DFT results

1. WCaSr2N4 in Pmn21, point defect v_N^{×} (site 1 of 3), simulation box of 32 atoms: HSE06 (remark: doubtful: the result may have an error that comes from the set-up or the analysis) largest single-site spin moment (m_max) 0.034 Bohr magnetons
2. neodymium scandate in Pnma: mTASK largest single-site spin moment (m_max) 2.868 Bohr magnetons [experimental value: ordered moment 2.07 μB (for Nd, 0.5 K, powder neutron diffraction)]